DFT results

| crystal | space group | case | measured | theory | remark | result |
|---|---|---|---|---|---|---|
| LiSeO4 | P-1 | - | - | MACE-MPA-0+D3(BJ) (machine-learned potential) | - | energy of formation -1.13 eV/atom |
| WCr<sub>3</sub>P<sub>6</sub>Sb<sub>2</sub> | Cm | - | - | SevenNet-l3i5 (machine-learned potential) | - | shear modulus (Hill average) 40.43 GPa; Young's modulus (Hill average) 107.9 GPa; Poisson's ratio (Hill average) 0.335; longitudinal speed of sound in a polycrystal 4.812 km/s; transverse speed of sound in a polycrystal 2.400 km/s; elastic Debye temperature 323.9 K |
| BaNi4InO7 | F-43m | spins parallel | - | hybrid DFT (HSE06) | - | net moment 0.69 μB/atom |
| VNi | Pmma | - | - | DFT (PBEsol) | - | lowest optical phonon at the zone centre (negative if imaginary) 71.41 cm⁻¹ |
| GeBi<sub>2</sub>Te<sub>4</sub> | I-4m2 | - | GeBi2Te4 (R-3m): highest zone-centre phonon 159.8 cm⁻¹ (single crystal, 4 K, Raman scattering) | GFN1-xTB (tight binding) | without LO-TO splitting | top optical phonon 148 cm-1 |
| MoAl2 | I4/mmm | - | - | HISS | doubtful: the cell is unstable against strain in DFT | elastic constant C11 97.52 GPa; elastic constant C12 278.8 GPa; elastic constant C13 98.71 GPa; elastic constant C33 245.1 GPa; elastic constant C44 97.82 GPa |
| SrMnAgP | P4/nmm | - | - | hybrid DFT (HSE06) | doubtful | energy of formation -0.57 eV/atom |
| V<sub>3</sub>Ag<sub>2</sub> | I4/mmm | - | - | PET-OMat-S (machine-learned potential) | - | lowest optical phonon at the zone centre (negative if imaginary) 85.32 cm⁻¹ |
| ReCoGe | P-62m | - | - | PBEsol+SOC | - | density of states within about 0.2 eV of the Fermi level 0.988 states/eV per atom; largest spin moment on one atom 0.384 μB; largest orbital moment on one atom, in size 0.032 μB |
| Hf<sub>7</sub>Ni<sub>6</sub> | R-3m | - | - | hybrid DFT (HSE06) | - | volume 16.2 Å³/atom |
| BaRh<sub>2</sub>S<sub>6</sub> | P-31m | - | - | hybrid DFT (HSE06) | - | density of states within about 0.2 eV of the Fermi level 0.314 states/eV per atom |
| MnPt<sub>2</sub>Se<sub>6</sub> | C2/m | alternating spin-up and spin-down (001) planes | - | hybrid DFT (HSE06) | - | computed band gap 0.38 eV |
| elemental nitrogen | P6<sub>3</sub>/mmc | (0001) in-plane biaxial strain of +2%, no out-of-plane cell relaxation | - | PBEsol+D3 | doubtful | hole mass (harmonic mean over directions) 3.447 m_e |
| K<sub>2</sub>CdSiTe<sub>4</sub> | I-42m | - | - | DFT (LDA) | doubtful: it includes the strain energy of another functional's geometry | energy of formation -0.57 eV/atom |
| YPO4 | P6222 | - | YPO4 (I41/amd): optical gap 8.55 eV (powder, 7 K, exciton peak in VUV luminescence excitation spectrum) | evGW@r2SCAN | - | computed band gap 8.16 eV |
| Tl<sub>2</sub>PdF<sub>3</sub>Br | Amm2 | - | - | SevenNet-l3i5 (machine-learned potential) | - | shear modulus (Hill average) 5.34 GPa; Young's modulus (Hill average) 13.90 GPa; Poisson's ratio (Hill average) 0.302; longitudinal speed of sound in a polycrystal 1.710 km/s; transverse speed of sound in a polycrystal 0.910 km/s; elastic Debye temperature 104.9 K |
| AsSeCl | P2<sub>1</sub>/m | - | - | HSE06+D3(BJ) | - | computed band gap 1.66 eV |
| CaRuPb<sub>2</sub>O<sub>6</sub> | R-3 | - | - | DFT (r2SCAN) | - | volume 13.8 Å³/atom |
| Cr<sub>8</sub>Co | I4/mmm | (001) in-plane biaxial strain of +4.5%, no out-of-plane cell relaxation | - | DFT (r2SCAN) | doubtful | mean distance to the nearest neighbour 2.484 Å; shortest distance from Cr to its first shell of neighbours 2.483 Å; longest distance from Cr to its first shell of neighbours 2.595 Å |
| YGaCO | P6<sub>3</sub>mc | - | - | DFT (r2SCAN) | - | hole mass (harmonic mean over directions) 0.470 m_e; median energy of the optical transitions 5.855 eV |
| Pb3GeO | Pm-3m | - | - | hybrid DFT (HSE06) | doubtful | density of states within about 0.2 eV of the Fermi level 0.227 states/eV per atom |
| 2H-MoSSe | P63mc | - | - | SCAN+rVV10 | - | volume 18.9 Å³/atom |
| CoIn2S4 | I-4 | - | - | vdW-DF2 | - | mean electron mass 0.97 m_e |
| molybdenum(VI) sulfide | Pnma | - | - | rev-vdW-DF2 | - | density 3.341 g/cm³; mean distance to the nearest neighbour 2.198 Å; lattice constant a 14.37 Å; lattice constant b 4.441 Å; lattice constant c 5.987 Å; mean distance from the S site to its first shell of neighbours 2.272 Å |
| Sr<sub>3</sub>CuTiO<sub>6</sub> | C2/c | - | - | hybrid DFT (HSE06) | - | largest spin moment on one atom 0.659 μB |
| Ni2Ge | P-62m | - | - | optB88-vdW | - | density of states within about 0.2 eV of the Fermi level 0.370 states/eV per atom |
| AgNaTa<sub>2</sub>O<sub>6</sub> | Amm2 | - | - | SevenNet-0 (machine-learned potential) | - | volume 12.7 Å³/atom |
| GeSi<sub>5</sub> | C222 | +3% (001) biaxial strain | - | hybrid DFT (HSE06) | - | longest distance from Ge to its first shell of neighbours 2.424 Å; strain normal to the (001) plane -2.207 % |
| W3MoCu2Ga10 | P4/mmm | - | - | DFT (r2SCAN) | - | density of states within about 0.4 eV of the Fermi level 0.168 states/eV per atom |
| Zr4N4AtI3 | Amm2 | - | - | HSE06+D3(BJ) | - | computed band gap 1.72 eV |
| Zr3TiV2Ge4 | Amm2 | - | - | DFT (PBEsol) | - | volume 16.7 Å³/atom |
| tungsten digermanide | P6<sub>2</sub>22 | - | - | DFT (LDA) | doubtful: it includes the strain energy of another functional's geometry | energy of formation 0.11 eV/atom |